Computed values

We ran HSE06@PBE on GeSi3 in No. 10 (remark: doubtful: a single step from semilocal orbitals may not be sound here) and found that its calculated bandgap energy is 0.74 eV. When Ba2SnTiO6 in No. 225 ((001)-plane biaxial strain: +2%) is calculated with rigid-ion Morse (force field), the cell volume per atom is 13.7 Å3/atom. We ran MACE-MPA-0 (machine-learned potential) on PbAu2Se4 in No. 88 (remark: without LO-TO splitting) and found that its top zone-centre optical mode is 202 1/cm. We ran r2SCAN+rVV10 on ScBa2TaO6 in No. 123 (P4/mmm ordering, 67% unlike pairs) (remark: doubtful: it includes the strain energy of another functional's geometry) and found that its energy relative to the Pmm2 ordering is -38.25 meV atom⁻¹. When Ti3VWC5 in R3m is calculated with SCAN (remark: doubtful: it includes the strain energy of another functional's geometry), the ΔEf is -0.72 eV atom⁻¹. When K2NiF4-type strontium orthostannate in No. 139 ((100)-plane biaxial strain: -2.4%) is calculated with rigid-ion Morse (force field), the lowest optical-branch frequency at the BZ center (negative for an imaginary mode) is 93.80 1/cm. We ran rVV10 on SnMoS2Se2 in P3m1 (+1.5% biaxial strain in the (0001) plane) and found that its electronic density of states near the Fermi level (within about 0.4 eV) is 0.285 states/eV per atom, its strain energy is 4.698 meV atom⁻¹ and its average in-plane stress (σxx + σyy)/2 (tensile > 0) is 1.900 GPa. We ran PET-OMat-S (machine-learned potential) on ZnCd3Te4 in No. 215 and found that its cell volume per atom is 34.6 Å3/atom. We ran revTPSS on gallium antimonide in No. 166 (under 2 GPa) and found that its calculated bandgap energy is 0.00 eV. Experimentally, GaSb (zincblende, F-43m) at ambient pressure has a band gap of 0.81 eV (4 K). We ran PBEsol on a 2D sheet of LaLuGeI2 (in-plane εxx = εyy = +2.4%) (remark: doubtful) and found that its valence band maximum below the vacuum level is 4.70 eV. We ran r2SCAN on Pb2ZrTiO6 in Amm2 and found that its calculated bandgap energy is 2.66 eV. When lanthanum disilicide in No. 191 is calculated with PW91, the electronic density of states near the Fermi level (within about 0.2 eV) is 0.707 states/eV per atom and the ⟨vF⟩ is 5.795 10⁵ m/s.